DFT results

Measurements on BaSb2O6 (P-31m) find a volume of 15.59 Å³/atom (294 K, diffraction). Calculations on BaSb₂O₆ (barium metaantimonate) [P-31m] with AM05 yield a mean atomic volume of 16.3 Å³ per atom.
With PET-OMAD-S (machine-learned potential), we obtain for Cr₃W [Fm-3m] a bulk modulus B of 263 GPa.
With PBEsol, we obtain for GaB₃P₄ [P-43m] a mean atomic volume of 13.5 Å³ per atom.
With PBEsol, we obtain for CaZnC₂O₆ [R-3] an electron effective mass of 1.02 m_0.